| compound | symmetry | system | expt. | theory | remark | result |
|---|---|---|---|---|---|---|
| zinc-blende BP | F-43m | -1.2% biaxial strain in the (111) plane | unstrained BP (F-43m): volume = 11.77 Å³/atom (diffraction) | PBEsol+D3(BJ) | - | V/N 11.1 Å^3/atom |
| InPt$_{5}$ | P-62m, No. 189 | - | - | DFT-PBEsol | without LO-TO splitting | highest optical phonon frequency at Γ 182 cm⁻¹ |
| MgZn3Se3Te | P3m1 | - | - | MACE-MPA-0 (machine-learned potential) | - | V/N 26.1 Å^3/atom |
| C$_{4}$Si$_{2}$VW | P3m1, No. 156 | with the lattice vectors of NbWSi$_{2}$C$_{4}$ | - | DFT-PBEsol | without LO-TO splitting | highest optical phonon frequency at Γ 734 cm⁻¹ |
| rhombohedral perovskite KNbO$_{3}$ | - | - | - | DFT-HSE06 | - | theoretical smallest direct gap 4.639 eV |
| BiO$_{5}$Ta | C2/c, No. 15 | - | - | r2SCAN+D3(BJ) | - | V/N 16.7 Å^3/atom |
| NbVMo2 | P4/mmm | - | - | MACE-MPA-0 (machine-learned potential) | - | bulk elastic modulus 242 GPa |
| AgAuCa$_{2}$Cu$_{2}$Si$_{4}$ | C222, No. 21 | - | - | DFT-r2SCAN | - | V/N 17.5 Å^3/atom |
| MoSi2-type AlCr$_{2}$ | - | - | - | MS2 | - | V/N 12.2 Å^3/atom |
| AgGdTe$_{2}$ | P-42$_{1}$m, No. 113 | - | AgGdTe2 (tetragonal, AgGdTe2 type): density = 7.02 g/cm³ (X-ray) | DFT-PBEsol | - | density 7.526 g/cm³; average nearest-neighbor distance 2.899 Å; unit cell dimension a 6.977 Å; c-axis length 4.717 Å; average Gd-site bond length (6 nearest neighbors) 3.054 Å |
| ordered Hf$_{3}$Te$_{0.5}$Se$_{1.5}$ | Amm2, No. 38 | - | - | SCAN | doubtful: it includes the strain energy of another functional's geometry | ΔE$_{f}$ -0.91 eV atom⁻¹ |
| Ta₂VMoGa₂ | P-4m2 | on the lattice of Hf2VMoGa2 | - | DFT-HSE06 | without LO-TO splitting | highest optical phonon frequency at Γ 280 cm⁻¹ |
| AsBaPt$_{2}$ | I-42d, No. 122 | [110] axis strained uniaxially by -2% | - | DFT-r2SCAN | - | total energy per atom referenced to zero strain 1.209 meV atom⁻¹; uniaxial normal stress (compression negative) -0.698 GPa |
| O$_{16}$TaV$_{3}$Zn$_{6}$ | Cm, No. 8 | - | - | DFT-HSE06 | - | highest Γ-point phonon frequency of the simulation cell 916.9 cm⁻¹; ΔH$_{mix}$ relative to Zn$_{3}$V$_{2}$O$_{8}$ (Cmce) and Zn$_{3}$Ta$_{2}$O$_{8}$ (Cmce) -0.998 meV atom⁻¹ |
| Co$_{4}$HfNbSi$_{4}$ | Cmmm, No. 65 | - | - | r2SCAN-L | - | V/N 12.9 Å^3/atom |
| SrHfF6 | R-3m | on the lattice of SrTiF6 | - | DFT-PBEsol | - | static dielectric constant 14.7 |